| Crystal | Symmetry | System | Theory | Remark | Result | experiment |
|---|---|---|---|---|---|---|
| Gd8Sn3O8(100) surface | C2/m | Sn termination above O | r2SCAN | - | WF 3.30 eV | - |
| aluminum arsenide (AlAs) | - | diffusion of the S_As-V_As complex, 2+ charge state | HSE06 | The guest and the vacancy have formal charges of one sign, so they may repel, and be kept together only by the definition | migration barrier for 3D percolation 2.33 eV; maximum E_saddle among steps that move the dopant 2.03 eV | - |
| silicon disulfide (SiS2) | P2_1/c | oxygen on the sulfur site (OS), lattice site 4e (0.25, 0.14, 0.49), growth environment where the defect forms most readily | r2SCAN+rVV10 with HSE06 band edges | - | defect formation energy of the +1 charge state for E_F at the valence band edge 0.29 eV; defect formation energy of the 0 charge state for E_F at the valence band edge 0.47 eV; defect formation energy of the -2 charge state for E_F at the valence band edge 9.10 eV | - |
| Mg2Cu(001) surface | Fddd | half a layer of Mg termination above Mg | r2SCAN | - | scalar surface stress ½ Tr f (positive if tensile) 0.8 N/m | - |
| α-magnesium antimonide | - | tellurium on the antimony site (TeSb), growth conditions giving the lowest defect formation energy | r2SCAN+rVV10 with HSE06 band edges | - | defect formation energy of the +1 charge state for E_F at the valence band edge -0.16 eV; defect formation energy of the 0 charge state for E_F at the valence band edge 0.46 eV | - |
| lithium hexafluorogermanate (Li2GeF6) | P4_2/mnm | thulium on the lithium site (TmLi) | DD-RSH-CAM | 4f levels left out | transition level ε(+2/0) measured from the VBM 9.14 eV; transition level ε(+2/0) measured down from the CBM 4.53 eV; transition level ε(0/-2) measured from the VBM 10.80 eV; transition level ε(0/-2) measured down from the CBM 2.87 eV | - |
| silver chromium thiophosphate (AgCrP2S6) | P2/c | (010)-oriented surface, Ag termination above 2 S, from the bulk band edges | HSE06 | - | E_vac − E_CBM 3.99 eV | - |
| Ba2YGaTe5 | Cmc2_1 | - | r2SCAN+rVV10 | - | calculated minimum direct band gap 0.70 eV; calculated band gap with SOC 0.47 eV | band gap 1.08 eV (powder, diffuse reflectance) |
| Pu2C3-type yttrium sesquicarbide(100) surface | - | half a layer of C termination above Y2C | r2SCAN | - | scalar surface stress ½ Tr f (positive if tensile) -0.5 N/m | - |
| ordered KMgAs0.5P0.5 | P4mm | aluminum on the magnesium site (AlMg) | HSE06 | - | transition level ε(+1/0) measured from the VBM 2.24 eV; transition level ε(+1/0) measured down from the CBM 0.03 eV | - |
| gallium antimonide (GaSb) | - | zinc on the gallium site (ZnGa) | HSE06 | - | transition level ε(0/-1) measured from the VBM 0.02 eV; transition level ε(0/-1) measured down from the CBM 0.86 eV | GaSb (F-43m): defect level above the valence band 0.037 eV (for Zn, acceptor); GaSb (zincblende, F-43m): defect level above the valence band 0.02 eV (for Zn, acceptor) |
| monazite-type yttrium orthophosphate(001) surface | - | half a layer of O termination above Y | r2SCAN | - | vertical relaxation of surface oxygen (negative towards the centre of the slab) 0.49 Å | - |
| Zr5Mo(001) surface | C2/m | Zr termination above Zr and Mo | r2SCAN | - | WF 3.45 eV | - |
| alpha-zinc metaphosphate | - | carbon on the oxygen site (CO), 8f site at (0.15, 0.26, 0.19) | r2SCAN with HSE06 band edges | - | no. of unpaired electrons for defect charge +4 0.00; no. of unpaired electrons for defect charge +2 0.00; no. of unpaired electrons for defect charge +1 1; no. of unpaired electrons for defect charge 0 0.00; no. of unpaired electrons for defect charge -1 1; no. of unpaired electrons for defect charge -2 0.00 | - |
| NaNdTiO4 | P4/nmm | vacancy on the neodymium sublattice (VNd) | r2SCAN with HSE06 band edges | The perfect crystal gains by a distortion that a defect or a carrier set off in another calculation, so it is probably unstable at 0 K, and these numbers are for the undistorted form | number of unpaired non-4f electrons (q = +3) 0.00; number of unpaired non-4f electrons (q = +2) 1; number of unpaired non-4f electrons (q = +1) 0.00; number of unpaired non-4f electrons (q = 0) 1; number of unpaired non-4f electrons (q = -1) 0.00; number of unpaired non-4f electrons (q = -3) 0.00 | - |
| cuprous telluride (Cu2Te) | C2/m | (001)-oriented surface, Te termination above Cu | r2SCAN+rVV10 | - | cleavage energy 25.2 meV Å⁻²; scalar surface stress ½ Tr f (positive if tensile) 0.0 N/m | - |